DFT results

SevenNet-l3i5 (machine-learned potential) run on hexagonal Sn2ZnNiU2 [P-6m2, No. 187] finished: mean atomic volume = 20.2 Å3/atom
optPBE-vdW run on trigonal Ga2In2PSb3 [P3m1, No. 156], -1.6% (0001) biaxial strain finished: mean atomic volume = 30.5 Å3/atom
PBEsol+DMFT run on tetragonal CuIrTi6 [I4/mmm, No. 139] finished: largest screened d-shell local moment in the paramagnetic phase = 0.152 Bohr magnetons, maximum equal-time d-shell moment = 1.670 Bohr magnetons, quasi-particle mass in units of the bare band mass = 1.183
MACE-MPA-0 (machine-learned potential) run on orthorhombic Pd5Fe2 [Immm, No. 71] finished: G_Hill = 59.65 GPa, polycrystalline Young's modulus (Hill) = 159.8 GPa, Hill-averaged Poisson ratio = 0.339, longitudinal sound velocity vl (polycrystalline) = 4.854 km/s, transverse acoustic velocity vT in polycrystalline form = 2.395 km/s, elastic Debye temperature θD = 326.9 K
SCAN+rVV10 run on monoclinic ScInSe2 [C2/m, No. 12] finished: electronic density of states near the Fermi level (within about 0.4 eV) = 0.075 states/eV per atom
MACE-MPA-0 (machine-learned potential) run on orthorhombic Co2TiZr2Si3 [Cmc2_1, No. 36] finished: E_form = -0.84 eV atom⁻¹
r2SCAN run on tetragonal Ni8Ru [I4/mmm, No. 139] (remark: doubtful) finished: reflectivity at 589 nm = 69.62 %, refractive index at a wavelength of 589 nm = 2.717, imaginary refractive index (589 nm) = 4.686, refractive index at a wavelength of 193 nm = 1.434, imaginary refractive index (193 nm) = 1.833
PBEsol run on rhombohedral AuLiF2 [R-3m, No. 166] finished: directionally averaged hole effective mass (harmonic mean) = 0.549 m_e, G_Hill = 22.88 GPa, polycrystalline Young's modulus (Hill) = 61.81 GPa, second-order elastic constant C11 = 100.5 GPa, second-order elastic constant C12 = 38.54 GPa
r2SCAN+rVV10 run on hexagonal Co3Si [P6_3/mmc, No. 194], ε_[1-100] = -1.5%, uniaxial finished: electronic density of states near the Fermi level (within about 0.2 eV) = 0.890 states/eV per atom, E_strain = 2.935 meV atom⁻¹, axial stress under uniaxial loading (tensile positive) = -6.278 GPa
PET-OMat-S (machine-learned potential) run on tetragonal Ga3Ir4FeLa2 [P-4m2, No. 115] (remark: not the ground state; without LO-TO splitting) finished: maximum zone-center phonon frequency (no LO-TO splitting) = 236 cm⁻¹
r2SCAN run on tetragonal Sn2Au2Sr [P4/nmm, No. 129], constrained to the SrAu2Zn2 lattice finished: computed energy band gap = 0.00 eV
r2SCAN run on 24R-SiC [R3m] finished: cell parameter a = 3.078 Å, c lattice constant = 60.40 Å, density = 3.224 g cm⁻³, average nearest-neighbor distance ⟨dNN⟩ = 1.885 Å [measured: a = 3.08, c = 52.89 Å (21R); SiC (hexagonal or cubic): density 3.217 g/cm³]
HSE06 run on tetragonal CoCuLuBaO5 [P4mm, No. 99] (remark: doubtful: the run may have ended in a false, metastable or unconverged electronic or spin state) finished: magnetization M = 0.45 μB/atom
r2SCAN run on hexagonal Sc4GaC2Bi [P-6m2, No. 187] finished: mean atomic volume = 18.0 Å3/atom
r2SCAN run on trigonal In9AgNi5 [P31m, No. 157] finished: mean atomic volume = 18.3 Å3/atom
rev-vdW-DF2 run on monoclinic Pt2NbS4Te2 [C2/m, No. 12] finished: mean atomic volume = 22.2 Å3/atom
r2SCAN run on Ta4Re [I4/m], at 5 GPa finished: mean atomic volume = 17.0 Å3/atom
PBEsol+DMFT run on rhombohedral Ni3RuSrO8 [R-3m, No. 166] finished: computed energy band gap = 0.00 eV
HSE06 run on Tl6Fe2O5 [Cm], on the lattice of K6Fe2O5 finished: computed energy band gap = 0.96 eV
r2SCAN run on rhombohedral CoGaF6 [R-3, No. 148] finished: spin polarization ratio near the Fermi energy = -100 %, largest atomic spin magnetic moment = 3.247 Bohr magnetons
GW (G0W0@r2SCAN) run on cubic potassium hexabromotellurate(IV), -3% [001] uniaxial strain, lateral dimensions fixed finished: computed energy band gap = 3.29 eV [measured: unstrained K2TeBr6 (P21/c): optical gap 2.17 eV (optical)]
PBEsol run on monoclinic NiFe3 [P2/m, No. 10], ε_[100] = +1%, uniaxial finished: magnetization M = 2.05 μB/atom
PBEsol run on rhombohedral CuCaF6 [R-3, No. 148] finished: spin polarization ratio near the Fermi energy = 99.94 %, largest atomic spin magnetic moment = 0.487 Bohr magnetons
MS-B86bl run on hexagonal AlPtZr [P-62m, No. 189], ε_[1-100] = -1%, uniaxial (remark: doubtful: the average over energy may be far from the value at the Fermi level itself, and can even change the other way) finished: electronic density of states near the Fermi level (within about 0.2 eV) = 0.677 states/eV per atom